DFT results

Compound; Space group; Case; Theory; Remark; Result; experimental value
In3Al3N2Sb4; P3m1; -; HSE06; -; electronic DOS in a window of about ±0.4 eV centered on the Fermi energy 0.144 states/eV per atom; -
PtNiCuRu; Pmmm, no. 47; -; r²SCAN; -; "electronic DOS in a window of about ±0.4 eV centered on the Fermi energy 1.424 states/eV per atom; highest phonon frequency at q = 0 for the cell used in the calculation 278.2 cm-1"; -
GdCoGe3; Fmm2; -; v2-sregTM; -; "electronic DOS in a window of about ±0.4 eV centered on the Fermi energy 0.368 states/eV per atom; degree of spin polarisation around E_F -12.63 %; largest local spin magnetic moment μ_spin 6.784 μB"; -
Hf2FePd9; P-3m1, no. 164; -; HSE06; not the ground state; "electronic DOS in a window of about ±0.4 eV centered on the Fermi energy 0.163 states/eV per atom; degree of spin polarisation around E_F -4.71 %; largest local spin magnetic moment μ_spin 3.963 μB; formation energy referenced to the Pm-3m phases of FePd3 and HfPd3 -23.37 meV/atom"; -
vanadium(IV) selenide; R-3m, no. 166; -; LDA; -; "electronic DOS in a window of about ±0.4 eV centered on the Fermi energy 0.653 states/eV per atom; largest local spin magnetic moment μ_spin 0.000 μB"; -
Sr2CuO3; Immm; -; LDA; -; electronic DOS in a window of about ±0.4 eV centered on the Fermi energy 0.125 states/eV per atom; -
LuBiO2; R-3m, no. 166; -; GGA-PBEsol; -; electronic DOS in a window of about ±0.4 eV centered on the Fermi energy 0.174 states/eV per atom; -
SrGe2P2; C2/m, no. 12; -; LDA; -; electronic DOS in a window of about ±0.4 eV centered on the Fermi energy 0.095 states/eV per atom; -
CrCo2Ni2; C2/m, no. 12; -; LDA (VWN); doubtful; "electronic DOS in a window of about ±0.4 eV centered on the Fermi energy 1.404 states/eV per atom; degree of spin polarisation around E_F -31.71 %; largest local spin magnetic moment μ_spin 1.281 μB"; -
CrCu3Te4; P-43m, no. 215; -; HSE06; -; "electronic DOS in a window of about ±0.4 eV centered on the Fermi energy 0.401 states/eV per atom; degree of spin polarisation around E_F 21.27 %; largest local spin magnetic moment μ_spin 3.191 μB"; -
TaNbPt2Pd8; C2/m, no. 12; -; HISS; -; electronic DOS in a window of about ±0.4 eV centered on the Fermi energy 0.380 states/eV per atom; -
Rh10SnPb; C2/m, no. 12; +2% strain along [100], no Poisson relaxation; HSE06; -; "electronic DOS in a window of about ±0.4 eV centered on the Fermi energy 0.804 states/eV per atom; E_strain 5.945 meV/atom; uniaxial tensile stress (negative in compression) 6.386 GPa"; -
Co2SiGe3; Pn-3m; -; GGA-PBEsol; -; "electronic DOS in a window of about ±0.4 eV centered on the Fermi energy 0.469 states/eV per atom; highest phonon frequency at q = 0 for the cell used in the calculation 286.6 cm-1; formation energy referenced to the Fm-3m phases of CoSi2 and CoGe2 33.50 meV/atom"; -
Ru3RhSn8; P422, no. 89; biaxially strained by -1% in the (100) plane; mTASK; -; electronic DOS in a window of about ±0.4 eV centered on the Fermi energy 0.484 states/eV per atom; -
Y6Ge3Se2S; C2/m, no. 12; -; HSE06; -; electronic DOS in a window of about ±0.4 eV centered on the Fermi energy 0.163 states/eV per atom; -
TaCoNi; Imma, no. 74; -; LDA; -; electronic DOS in a window of about ±0.4 eV centered on the Fermi energy 1.236 states/eV per atom; -
Ti2VAlC2; P3m1, no. 156; lattice fixed to that of Ti2NbAlC2; GGA-PBEsol; -; electronic DOS in a window of about ±0.4 eV centered on the Fermi energy 0.388 states/eV per atom; -
manganese diantimonide; I4/mcm, no. 140; -; r²SCAN; -; "electronic DOS in a window of about ±0.4 eV centered on the Fermi energy 0.490 states/eV per atom; degree of spin polarisation around E_F -14.61 %; highest phonon frequency at q = 0 for the cell used in the calculation 188.3 cm-1; largest local spin magnetic moment μ_spin 3.876 μB"; MnSb2 (Pnnm): ordered moment 2.7 μB (for Mn, 4 K, powder neutron diffraction)
Ca6Ni3Pd2Rh; Immm, no. 71; -; GGA-PBEsol; -; "electronic DOS in a window of about ±0.4 eV centered on the Fermi energy 0.517 states/eV per atom; highest phonon frequency at q = 0 for the cell used in the calculation 236.9 cm-1; formation energy referenced to the Fm-3m phases of Ca2NiPd and Ca2NiRh 3.203 meV/atom"; -
Cu3Sn; Pm-3m, no. 221; -; HSE06; -; "electronic DOS in a window of about ±0.4 eV centered on the Fermi energy 0.241 states/eV per atom; highest phonon frequency at q = 0 for the cell used in the calculation 208.3 cm-1"; -
NbW5; P-1; -; r²SCAN; -; "electronic DOS in a window of about ±0.4 eV centered on the Fermi energy 0.379 states/eV per atom; highest phonon frequency at q = 0 for the cell used in the calculation 278.1 cm-1"; -
TaNb5S6; P-31m, no. 162; -; GGA-PBEsol; -; electronic DOS in a window of about ±0.4 eV centered on the Fermi energy 0.595 states/eV per atom; -
Hf2ZrMoSe8; C2/m; -; vdW-DF-C09; not the ground state; "electronic DOS in a window of about ±0.4 eV centered on the Fermi energy 0.428 states/eV per atom; degree of spin polarisation around E_F 24.52 %; largest local spin magnetic moment μ_spin 1.132 μB"; -
NbTaC2; P4mm, no. 99; -; GGA-PBEsol; -; "electronic DOS in a window of about ±0.4 eV centered on the Fermi energy 0.320 states/eV per atom; VRH shear modulus G 223.2 GPa; modulus of elasticity (Hill average) 546.9 GPa; elastic tensor component C11 613.2 GPa; elastic tensor component C12 266.3 GPa; elastic tensor component C13 118.6 GPa"; -
In3Cr2NiO6; C2/m, no. 12; -; HSE06; not the ground state; "electronic DOS in a window of about ±0.4 eV centered on the Fermi energy 0.238 states/eV per atom; degree of spin polarisation around E_F 75.89 %; largest local spin magnetic moment μ_spin 2.593 μB"; -
Ta2CN; Amm2, no. 38; -; GGA-PBEsol; -; electronic DOS in a window of about ±0.4 eV centered on the Fermi energy 0.334 states/eV per atom; -
Hf3TiZr4N2; Fmmm; -; optB86b-vdW; -; electronic DOS in a window of about ±0.4 eV centered on the Fermi energy 0.897 states/eV per atom; -
γ-molybdenum monocarbide; -; -; r²SCAN; -; "electronic DOS in a window of about ±0.4 eV centered on the Fermi energy 0.214 states/eV per atom; VRH shear modulus G 252.5 GPa; modulus of elasticity (Hill average) 614.8 GPa; elastic tensor component C11 645.4 GPa; elastic tensor component C12 220.5 GPa; elastic tensor component C13 163.2 GPa"; -
Hf2TiV3In2C2; Fmmm, no. 69; -; GGA-PBEsol; -; "electronic DOS in a window of about ±0.4 eV centered on the Fermi energy 0.829 states/eV per atom; VRH shear modulus G 81.88 GPa; modulus of elasticity (Hill average) 212.3 GPa; highest phonon frequency at q = 0 for the cell used in the calculation 685.2 cm-1; Poisson's ratio (Voigt–Reuss–Hill average) 0.297; polycrystalline P-wave velocity 5.600 km/s"; -
Ir2CrGaO8; Immm, no. 71; -; GGA-PBEsol; -; "electronic DOS in a window of about ±0.4 eV centered on the Fermi energy 0.411 states/eV per atom; degree of spin polarisation around E_F 11.13 %; VRH shear modulus G 105.9 GPa; modulus of elasticity (Hill average) 278.3 GPa; highest phonon frequency at q = 0 for the cell used in the calculation 760.2 cm-1; largest local spin magnetic moment μ_spin 1.631 μB"; -
CrMo2Co6Zn3; Cmmm, no. 65; lattice fixed to that of CrMo2Ir6Zn3; GGA-PBEsol; -; electronic DOS in a window of about ±0.4 eV centered on the Fermi energy 1.159 states/eV per atom; -
TiV2Rh9; P-3m1, no. 164; -; optB86b-vdW; -; electronic DOS in a window of about ±0.4 eV centered on the Fermi energy 0.737 states/eV per atom; -